Computed values

GaPdRhMn in #11, (001)-oriented surface, slab: large; RPBE; E_ad of O using RPBE 0.85 eV; RPBE-calculated adsorption energy E_ads for CO -0.92 eV; ΔE(*O) − ΔE(*CO) (GGA-RPBE) 1.77 eV
Cd3HgO4 in #121; r2SCAN meta-GGA; formation energy -0.93 eV atom⁻¹
SnSi9 in #44, (001)-oriented surface; r2SCAN meta-GGA (remark: may be polar); surface formation energy 1.40 J m⁻²
Pd4Rh2Co3 in #139; r2SCAN meta-GGA; bulk modulus B_0 194 GPa
ScFeRh2 in Fm-3m, (111) surface; r2SCAN meta-GGA; surface formation energy 2.13 J m⁻²
Al7Zn2Na2P9 in #44; r2SCAN+rVV10; volume 20.5 Å³ per atom
rock-salt SnTe; HSEsol; theoretical band-gap energy 0.07 eV [experimental value: band gap = 0.18 eV (NaCl type, 300 K)]
Ti2Tl2O5 in #12; r2SCAN meta-GGA; volumetric mass density 6.66 g/cm³; signed distance to the hull of all other phases (positive above) 38 meV per atom; E_coh per atom 5.53 eV atom⁻¹
Pb3LiK5I12 in #10; HSEsol; volume 44.9 Å³ per atom
Zn2La5O2 in #46; r2SCAN+rVV10; magnetic moment per atom 0.00 μB per atom
β-Si3N4 in P63/m; r2SCAN+rVV10; volume 10.4 Å³ per atom [experimental value: volume = 10.40 Å³/atom (295 K, diffraction)]
ZnTi5Sb2 in #140; r2SCAN+rVV10; bulk modulus B_0 129 GPa
Rb2PtSe2 in Immm; r2SCAN+rVV10; shear modulus 18 GPa; Young modulus 45 GPa
CdHg4Te5 in #4; r2SCAN+rVV10; shear modulus 7 GPa; Young modulus 19 GPa [experimental value: Hg0.8Cd0.2Te (alloy, F-43m): Young's modulus = 48.1 GPa (single crystal, (111) face, Bridgman-grown)]
AlLaSrGeO6 in #129, (111)-oriented surface; r2SCAN meta-GGA; ionization potential 6.01 eV
LaBiAl2O6 in R3; HSEsol; volume 10.6 Å³ per atom
Ba2LaBO5 in I4/mcm, (102) surface; r2SCAN meta-GGA (remark: perhaps lowered by a distortion); surface formation energy 0.47 J m⁻²
AlZn2Cd2LiS6 in #122; HSE06 hybrid DFT; theoretical band-gap energy 3.37 eV
CaHfGeO5 in C2/c; r2SCAN meta-GGA; formation energy -3.01 eV atom⁻¹
Mg3La2Li9As7 in #174; r2SCAN+rVV10; volumetric mass density 3.90 g/cm³; signed distance to the hull of all other phases (positive above) 41 meV per atom; E_coh per atom 3.39 eV atom⁻¹
CuY3O6 in #2; r2SCAN meta-GGA; volume 12.9 Å³ per atom
MgY4I in #187; r2SCAN meta-GGA; magnetic moment per atom 0.11 μB per atom
Ti7Pd11In2 in P4/mmm, interstitial C; r2SCAN meta-GGA; binding energy of a single interstitial C atom 2.15 eV; volume occupied by a single inserted C atom 5.1 Å3; change in total magnetic moment of the cell on adding one C atom 0.00 μB
Ba4Zn2O in P4/nmm; r2SCAN meta-GGA; volumetric mass density 5.01 g/cm³; signed distance to the hull of all other phases (positive above) 49 meV per atom; E_coh per atom 2.85 eV atom⁻¹; density of states at the Fermi level 0.59 per eV per atom